Relaxed structures from a DFT study of In2O3 (Ia-3) with Nb on 1.56% of the In sites (4.8×10²⁰ cm⁻³); periodic array of neutral dopants, site beside 6 O, at the undoped r2SCAN lattice

They can include metastable forms, forms that only their symmetry keeps from distorting, and reference structures, such as a clean host or a free molecule. Many lattices were held, and may come from another functional.

A doped cell (63 In, 1 Nb and 96 O atoms), relaxed in r2SCAN on the undoped crystal's lattice:
160
Lattice="0 10.1568 10.1568 10.1568 0 10.1568 10.1568 10.1568 0" pbc="T T T"
O 8.732 8.83 0.971
O 6.052 6.5 1.349
O 3.733 4.105 1.433
In 7.285 5.084 2.535
In 7.956 10.157 2.539
In 5.08 7.624 2.877
In 10.157 12.695 2.886
O 3.742 6.057 3.648
O 4.113 1.432 3.742
O 6.414 9.188 3.652
O 11.494 11.125 3.652
O 6.058 3.662 3.78
O 9.176 8.701 3.756
O 1.436 3.74 4.112
O 6.524 6.413 4.128
O 8.732 11.483 4.107
In 7.628 2.858 5.041
In 5.075 0.004 5.072
In 5.063 5.093 5.057
In 2.535 7.282 5.075
In 7.593 7.967 5.075
In 10.159 10.145 5.073
In 12.696 12.352 5.077
In 10.157 15.237 5.084
O 6.489 1.406 6.064
O 3.711 3.73 6.051
O 11.581 8.81 6.058
O 6.512 11.489 6.053
O 8.579 6.274 6.209
O 4.122 6.493 6.417
O 6.044 8.735 6.417
O 11.121 11.571 6.417
O 9.184 13.813 6.417
O 9.123 3.692 6.471
O 11.439 6.046 6.509
O 1.352 6.051 6.503
O 8.814 9.103 6.503
O 13.887 11.12 6.5
O 6.503 4.216 6.609
In 5.045 2.509 7.296
In 10.187 7.635 7.305
In 2.886 5.078 7.618
Nb 7.926 5.078 7.618
In 7.28 10.146 7.616
In 12.354 10.157 7.623
In 17.436 10.167 7.62
In 7.952 15.235 7.618
In 10.187 2.521 7.93
In 5.045 7.648 7.939
In 15.233 7.619 7.952
In 10.152 12.695 7.954
O 6.503 5.94 8.626
O 8.814 1.054 8.732
O 11.439 4.111 8.726
O 3.73 9.193 8.735
O 13.894 9.185 8.731
O 8.817 11.107 8.723
O 11.509 14.263 8.732
O 9.123 6.465 8.764
O 0.964 8.743 8.819
O 11.122 8.721 8.84
O 6.047 11.556 8.817
O 16.201 11.578 8.818
O 14.278 13.82 8.818
O 9.184 16.657 8.818
O 8.579 3.883 9.027
O 3.711 6.427 9.184
O 13.799 6.412 9.182
O 6.489 8.75 9.171
O 16.668 8.824 9.182
O 11.581 11.496 9.183
O 8.731 13.887 9.186
In 10.159 0.011 10.162
In 12.695 2.874 10.167
In 10.183 5.107 10.167
In 15.229 5.079 10.16
In 7.628 7.299 10.194
In 2.539 7.961 10.159
In 12.71 7.963 10.164
In 15.234 10.147 10.16
In 5.075 10.152 10.163
In 10.166 10.17 10.167
In 17.75 12.346 10.16
In 7.614 12.352 10.154
In 12.692 13.032 10.161
In 10.157 15.234 10.151
In 15.22 15.221 10.178
In 7.617 17.436 10.155
O 11.584 6.428 11.127
O 8.744 8.822 11.13
O 3.651 11.493 11.132
O 13.813 11.497 11.123
O 6.499 13.89 11.147
O 16.681 13.901 11.108
O 11.592 16.574 11.123
O 11.106 3.66 11.482
O 6.058 6.495 11.455
O 4.113 8.724 11.493
O 14.269 8.732 11.498
O 9.182 11.584 11.496
O 19.333 11.612 11.479
O 11.129 13.814 11.498
O 8.822 6.044 11.552
O 11.502 9.19 11.585
O 6.418 11.121 11.579
O 16.571 11.126 11.583
O 13.898 14.256 11.587
O 8.823 16.206 11.583
O 11.494 19.345 11.583
In 10.157 17.775 12.349
In 10.172 7.63 12.366
In 5.079 12.696 12.361
In 15.237 12.689 12.358
In 12.355 5.077 12.701
In 2.88 10.157 12.696
In 7.957 10.157 12.696
In 13.043 10.157 12.696
In 12.355 15.236 12.691
In 17.442 15.23 12.7
In 10.172 12.683 13.026
In 15.235 17.775 13.031
O 6.418 9.192 13.812
O 11.502 11.123 13.807
O 8.822 14.27 13.84
O 18.98 14.265 13.809
O 13.89 16.209 13.802
O 11.129 6.5 13.894
O 9.182 8.73 13.896
O 14.269 11.582 13.894
O 16.209 13.813 13.886
O 11.106 16.654 13.91
O 16.656 16.58 14.245
O 13.813 8.817 14.268
O 8.744 11.492 14.262
O 11.584 13.886 14.265
O 13.808 18.978 14.26
In 7.614 7.962 15.238
In 10.166 10.143 15.225
In 15.234 10.167 15.232
In 12.71 12.35 15.228
In 17.774 13.035 15.237
In 10.183 15.207 15.225
In 15.229 15.235 15.232
In 12.695 17.439 15.225
O 11.581 8.817 16.209
O 13.799 13.901 16.21
O 18.888 16.583 16.206
O 11.122 11.592 16.551
O 14.24 16.664 16.571
O 16.203 18.914 16.574
O 8.817 9.207 16.669
O 13.894 11.128 16.661
O 16.567 14.264 16.657
In 10.152 7.619 17.438
In 15.233 12.695 17.439
In 12.354 10.156 17.769
In 13.027 15.235 17.774
O 16.567 16.207 18.891
O 14.24 13.806 18.977
O 11.581 11.503 19.334

A doped cell (63 In, 1 Nb and 96 O atoms), relaxed in r2SCAN on the undoped crystal's lattice:
160
Lattice="0 10.1568 10.1568 10.1568 0 10.1568 10.1568 10.1568 0" pbc="T T T"
Nb 0 0 0
In 5.078 5.078 0
O 8.814 8.897 0.809
O 6.056 6.515 1.332
O 3.742 4.117 1.438
In 7.277 5.088 2.537
In 7.949 10.151 2.564
In 5.067 7.611 2.881
In 10.189 12.706 2.9
O 4.117 1.438 3.742
O 6.054 3.661 3.738
O 3.738 6.054 3.661
O 9.183 8.743 3.666
O 6.416 9.179 3.65
O 11.507 11.12 3.653
O 1.438 3.742 4.117
O 6.501 6.42 4.104
O 8.746 11.501 4.054
In 5.078 0 5.078
In 7.611 2.881 5.067
In 0 5.078 5.078
In 5.079 5.079 5.079
In 10.157 5.078 5.078
In 2.537 7.277 5.088
In 7.607 7.951 5.081
In 5.078 10.157 5.078
In 10.167 10.157 5.075
In 12.707 12.357 5.093
O 8.734 6.421 6.043
O 11.576 8.811 6.045
O 6.514 11.492 6.035
O 6.515 1.332 6.056
O 3.661 3.738 6.054
O 9.179 3.65 6.416
O 4.104 6.501 6.42
O 6.043 8.734 6.421
O 11.129 11.579 6.414
O 9.189 13.802 6.409
O 6.42 4.104 6.501
O 11.492 6.035 6.514
O 1.332 6.056 6.515
O 8.813 9.186 6.468
O 13.904 11.124 6.511
In 5.088 2.537 7.277
In 10.157 7.612 7.278
In 2.881 5.067 7.611
In 7.951 5.081 7.607
In 17.413 10.124 7.607
In 7.278 10.157 7.612
In 12.355 10.153 7.62
In 7.957 15.221 7.607
In 10.151 2.564 7.949
In 5.081 7.607 7.951
In 15.221 7.607 7.957
In 10.16 12.694 7.958
O 11.501 4.054 8.746
O 6.421 6.043 8.734
O 3.666 9.183 8.743
O 13.9 9.184 8.735
O 8.816 11.124 8.727
O 11.502 14.268 8.738
O 8.897 0.809 8.814
O 9.186 6.468 8.813
O 11.124 8.727 8.816
O 6.045 11.576 8.811
O 16.259 11.568 8.812
O 14.278 13.8 8.821
O 9.193 16.66 8.807
O 0.809 8.814 8.897
O 8.743 3.666 9.183
O 3.65 6.416 9.179
O 13.802 6.409 9.189
O 6.468 8.813 9.186
O 16.66 8.807 9.193
O 11.586 11.497 9.19
O 8.735 13.9 9.184
In 10.157 15.238 10.146
In 7.607 17.413 10.124
In 12.706 2.9 10.189
In 5.078 5.078 10.157
In 10.157 5.075 10.167
In 7.612 7.278 10.157
In 2.564 7.949 10.151
In 12.694 7.958 10.16
In 15.238 10.146 10.157
In 5.075 10.167 10.157
In 10.157 10.157 10.157
In 7.62 12.355 10.153
In 17.75 12.365 10.162
In 12.701 13.035 10.157
O 11.579 6.414 11.129
O 8.727 8.816 11.124
O 3.653 11.507 11.12
O 13.846 11.5 11.127
O 6.511 13.904 11.124
O 16.663 13.897 11.134
O 11.571 16.647 11.131
O 19.505 11.5 11.417
O 11.12 3.653 11.507
O 6.035 6.514 11.492
O 4.054 8.746 11.501
O 14.268 8.738 11.502
O 9.19 11.586 11.497
O 11.127 13.846 11.5
O 11.417 19.505 11.5
O 8.811 6.045 11.576
O 11.497 9.19 11.586
O 6.414 11.129 11.579
O 16.647 11.131 11.571
O 13.892 14.271 11.58
O 8.812 16.259 11.568
In 10.153 7.62 12.355
In 5.093 12.707 12.357
In 15.233 12.707 12.363
In 10.162 17.75 12.365
In 12.357 5.093 12.707
In 2.9 10.189 12.706
In 7.958 10.16 12.694
In 13.035 10.157 12.701
In 12.363 15.233 12.707
In 17.432 15.246 12.702
In 10.157 12.701 13.035
In 15.225 17.777 13.037
O 6.409 9.189 13.802
O 11.5 11.127 13.846
O 8.821 14.278 13.8
O 18.982 14.257 13.799
O 13.893 16.21 13.813
O 11.124 6.511 13.904
O 9.184 8.735 13.9
O 14.271 11.58 13.892
O 16.21 13.813 13.893
O 11.134 16.663 13.897
O 13.8 8.821 14.278
O 8.738 11.502 14.268
O 11.58 13.892 14.271
O 16.652 16.575 14.26
O 13.799 18.982 14.257
In 7.607 7.957 15.221
In 10.146 10.157 15.238
In 12.707 12.363 15.233
In 17.777 13.037 15.225
In 15.235 15.235 15.235
In 12.702 17.432 15.246
O 13.813 13.893 16.21
O 18.875 16.572 16.197
O 11.568 8.812 16.259
O 11.131 11.571 16.647
O 14.26 16.652 16.575
O 16.197 18.875 16.572
O 8.807 9.193 16.66
O 13.897 11.134 16.663
O 16.575 14.26 16.652
In 10.124 7.607 17.413
In 15.246 12.702 17.432
In 12.365 10.162 17.75
In 13.037 15.225 17.777
O 16.572 16.197 18.875
O 14.257 13.799 18.982
O 11.5 11.417 19.505
